LAK run on NaAgS (Pnma) finished: average electron effective mass = 0.24 m₀
PET-MAD-S 1.6 (machine-learned potential) run on tetragonal ordered Zr0.5Ti0.5N (P4/mmm, no. 123), +3% uniaxial strain along [001] finished: strain energy = 13.21 meV per atom, applied uniaxial stress (σ > 0 for tension) = 12.46 GPa
DFT (PBEsol) run on SiO2 (C2/c), -2.25% uniaxial strain along [100], other dimensions held finished: calculated band gap = 5.66 eV; vs measured: unstrained SiO2 (phase not stated): band gap 9.0 eV (indirect)
DFT (PBE) run on FeZrF6 (Fm-3m) finished: average DOS within approximately ±0.2 eV of the Fermi level = 0.793 states/eV per atom, degree of spin polarisation around E_F = -100 %, highest spin moment of any atom = 3.608 μ_B
GLLB-SC run on monoclinic LiGeTaO5 (C2/c, no. 15) (remark: doubtful) finished: average electron effective mass = 0.84 m₀
PW91 run on Heusler MnCo2Si, on the lattice of MnCo2Ge finished: net spin moment = 1.25 μB per atom; vs measured: MnCo2Si (Fm-3m): net moment 1.24 μB/atom (at 5 K, by SQUID magnetometry, on a polycrystal)
SCAN run on orthorhombic Hf2TiMoSi4 (Pmmm, no. 47), at 9 GPa finished: calculated band gap = 0.00 eV
DFT (PBEsol) run on orthorhombic ordered BaCd0.5Hg0.5S2 (Pmn21, no. 31) finished: formation enthalpy = -1.27 eV/atom
SCAN run on tetragonal GeSc2Se2Te2 (I-4m2, no. 119) finished: directional harmonic mean hole mass ⟨1/m_h*⟩⁻¹ = 0.383 m₀
HSE06@PBE run on trigonal ordered In0.5Al0.5N (P3m1, no. 156) finished: calculated band gap = 1.24 eV; vs measured: In0.5Al0.5N (alloy, wurtzite, P63mc): optical gap 2.56 eV (film, sputtered on sapphire, degenerate n-type 10^20-10^21 cm-3, Burstein-Moss shifted)
DFT (PBE) run on monoclinic IrPt2NiSi4 (Pm, no. 6) finished: formation enthalpy = -0.65 eV/atom
DFT-LDA run on hexagonal InCuAl2O4 (P-6m2, no. 187), on the lattice of InCuGa2O4 finished: calculated band gap = 0.00 eV
PBE+D4 run on trigonal ordered CdS0.5Se0.5 (P3m1, no. 156), +0.5% biaxial strain in the (0001) plane finished: average electron effective mass = 0.08 m₀
PET-OMat-S (machine-learned potential) run on tetragonal Pt12ZnAl3 (P4/mmm, no. 123) finished: volume = 15.1 Å^3/atom
r2SCAN meta-GGA run on cubic Mo4GaSe8 (F-43m, no. 216) (remark: doubtful: it includes the strain energy of another functional's geometry) finished: formation enthalpy = -0.68 eV/atom
DFT (PBEsol) run on monoclinic ordered PtSi0.25Ge0.75 (Pm, no. 6), on the lattice of Ni4SiGe3 finished: average nearest-neighbor distance = 2.362 angstrom, avg. NN distance at the Pt site (10 neighbors) = 2.530 angstrom
r2SCAN meta-GGA run on cubic SbNa3 finished: mass per unit volume = 3.062 g/cm³, average nearest-neighbor distance = 3.227 angstrom, unit-cell edge length a = 7.451 angstrom, avg. NN distance at the Na site (8 neighbors) = 3.227 angstrom; vs measured: SbNa3 (Na3As type, P63/mmc): density 2.69 g/cm³ (X-ray density)
DFT (PBEsol) run on orthorhombic Ca2InSb (Amm2, no. 38) finished: mass per unit volume = 4.489 g/cm³, average nearest-neighbor distance = 3.090 angstrom, unit-cell edge length a = 4.354 angstrom, lattice constant b = 4.635 angstrom, c lattice constant = 11.61 angstrom, avg. NN distance at the In site (9 neighbors) = 3.227 angstrom
RPBE run on TaVO5 (Pmn21) (remark: doubtful: it includes the strain energy of another functional's geometry) finished: formation enthalpy = -2.32 eV/atom
MACE-MPA-0 (machine-learned potential) run on monoclinic TlBiTeSe (C2/m, no. 12) (remark: without LO-TO splitting) finished: ω_max(Γ) = 137 cm-1
PET-OMAD-S (machine-learned potential) run on cubic ZrS2 (Fm-3m, no. 225) finished: volume = 19.6 Å^3/atom
HSE06 hybrid DFT run on rhombohedral Li3Fe3PtO8 (R-3m, no. 166) (remark: not the ground state) finished: calculated band gap = 2.44 eV
PET-MAD-S 1.6 (machine-learned potential) run on tetragonal Sn2NbTiO6 (I4mm, no. 107), -1.5% biaxial strain in the (001) plane finished: volume = 13.4 Å^3/atom
DFT-LDA run on Si3Ge3N8 (P-6) finished: average electron effective mass = 0.45 m₀
PET-OMAD-S (machine-learned potential) run on SnC3 (P-4m2) finished: elastic stiffness coefficient c44 = 154.1 GPa, polycrystalline Poisson's ratio ν (Hill average) = 0.251, hardness (Vickers, empirical estimate) = 18.03 GPa, isotropic aggregate V_P = 7.539 km/s, v_t (polycrystal) = 4.345 km/s, elastic Debye temperature θ_D = 663.3 K
MACE-MPA-0 (machine-learned potential) run on trigonal ordered In0.5Ga0.5AlO3 (P-3m1, no. 164) finished: bulk modulus = 188 GPa
DFT (PBEsol) run on monoclinic Nb2TiRe (P2/m, no. 10) finished: shortest center-to-vertex distance in the Ti coordination polyhedron = 2.699 angstrom, distance from titanium to the furthest atom in its first coordination sphere = 3.205 angstrom
GFN1-xTB (tight binding) run on tetragonal ordered Sn0.25Si0.75 (P-4m2, no. 115) finished: volume = 24.1 Å^3/atom
PBE+D3(BJ) run on trigonal PbCdSSe (P3m1, no. 156), on the lattice of PbZnSSe (remark: doubtful: the gap is so narrow that the bands may be inverted) finished: directional harmonic mean hole mass ⟨1/m_h*⟩⁻¹ = 0.362 m₀
PET-OMat-S (machine-learned potential) run on tetragonal Ni3Ag3Sn2 (P-4m2, no. 115), -3% biaxial strain in the (110) plane, other dimensions held finished: strain energy = 23.09 meV per atom, average in-plane stress (σ_xx + σ_yy)/2 (tensile > 0) = -8.455 GPa
DFT (PBE) run on HfVO4 (P-421m), -1% biaxial strain in the (001) plane finished: average DOS within approximately ±0.4 eV of the Fermi level = 0.353 states/eV per atom, degree of spin polarisation around E_F = 97.76 %, highest spin moment of any atom = 1.017 μ_B
PBE+D3(BJ) run on trigonal ordered Hf0.5Zr0.5S1.5Se0.5 (P3m1, no. 156) finished: elastic stiffness coefficient c13 = 9.09 GPa, elastic stiffness coefficient c33 = 45.57 GPa, elastic stiffness coefficient c44 = 12.90 GPa, polycrystalline Poisson's ratio ν (Hill average) = 0.213